Computed values

| Compound | Symmetry | Case | expt. | Functional | Remark | Calculated band gap [eV] |
|---|---|---|---|---|---|---|
| Lu2CdS4 thiospinel | - | - | band gap = 2.5 eV (powder, 300 K, optical) | LAK | - | 2.05 |
| W2SSeTe2 | P3m1, trigonal | under an applied pressure of 0.5 GPa | - | GW (G0W0 from PBE) | - | 1.00 |
| LiBiO2 | P4mm, tetragonal | +3% biaxial strain parallel to (100) | - | PBE0@PBE | - | 2.79 |
| NaGeN | P63mc | on the lattice of AgGeN | - | PW91 | - | 1.47 |
| Na2MgC2O6 | R-3, rhombohedral | under an applied pressure of 7.5 GPa | - | DFT-r2SCAN | - | 5.38 |
| CdHgZn2S4 | P3m1, trigonal | - | - | PW91 | - | 0.61 |
| BaPbTi2O6 | P4/mmm, tetragonal | - | - | HSE03 | - | 2.43 |
| SrMg2Bi2 | P-3m1, trigonal | under uniaxial strain of -1.2% in the [11-20] direction | - | DFT-PBEsol | doubtful | 0.56 |
| Sc2CO | R-3m | -0.8% biaxial strain in the (0001) plane | - | DFT (LDA) | - | 0.00 |
| Mg2TiMnO6 | P4/mmm, tetragonal | - | - | AM05 | not the ground state | 0.00 |
| MgHgS2 | P-4m2, tetragonal | - | - | HSE06@PBE | - | 2.12 |
| ScTeI | - | atomically thin sheet | - | PW91 | - | 1.43 |
| Li2SrMgP2O8 | P-3, trigonal | - | - | HSE06@PBE | - | 7.53 |
| SiGe | R-3m, rhombohedral | - | Si0.5Ge0.5 (alloy, amorphous): optical gap = 1.45 eV (film, hydrogenated a-Si,Ge:H, about 50 at.% Ge, glow discharge, Tauc plot) | DFT-PBEsol | - | 0.33 |
| In2Ga3AlSb6 | P3m1, trigonal | - | - | r²SCAN+rVV10 | - | 0.00 |
| cubic KZnF3 | - | under uniaxial strain of +1% in the [001] direction | - | GW (G0W0 from PBE) | - | 7.21 |
| ScNbO4 | P-4m2, tetragonal | - | ScNbO4 (monoclinic wolframite-type, P2/c): band gap = 4.8 eV (powder, UV-vis diffuse reflectance) | GW (G0W0 from PBE) | - | 2.95 |
| WPtSe4 | P-3m1, trigonal | - | - | r²SCAN+rVV10 | - | 0.00 |
| CsKHfF6 | P3m1, trigonal | under biaxial strain of +2.4% in the (0001) plane, other dimensions fixed | - | HSE06@PBE | - | 9.30 |
| LaAuCdCu | F-43m, cubic | - | - | DFT-PBEsol | - | 0.00 |
| HfTiO4 | P-4m2 | on the lattice of HfZrO4 | HfTiO4 (orthorhombic, Pbcn): optical gap = 3.42 eV (film, annealed, indirect allowed transition, XPS Hf:Ti 0.38:0.62, optical absorption) | AM05 | - | 2.04 |
| MgCdZnO3 | P-3m1, trigonal | - | - | DFT-HSE06 | - | 2.59 |
| GeSi3C4 | R3m | at 15 GPa | - | DFT-PBEsol | - | 0.00 |
| Hf2Sn2S7Te | Cm | at 2 GPa | - | DFT-HSE06 | - | 0.55 |
| YAl3C3 | P6_3/mmc, hexagonal | - | - | DFT-HSE06 | - | 0.61 |
| berthierite (FeSb2S4) | - | under an applied pressure of 2 GPa | - | HSEsol | - | 1.22 |
| Al4P2AsSb | Cm | +3% uniaxial strain along [010], other dimensions held | - | DFT-PBE | - | 0.92 |
| BiInTe3 | - | atomically thin sheet | - | HSE03 | - | 0.90 |
| In4Se3S | - | atomically thin sheet | - | GLLB-SC | - | 2.75 |
| hexagonal BN | - | - | band gap = 5.8 eV (hexagonal (h-BN), reflection) | DFT (LDA) | - | 3.19 |
| GeBiSbS4 | - | atomically thin sheet, in-plane εxx = εyy = +2% | - | HSE06@PBE | - | 1.00 |
| La4Zr3O12 | R-3, rhombohedral | - | - | DFT-HSE06 | - | 5.48 |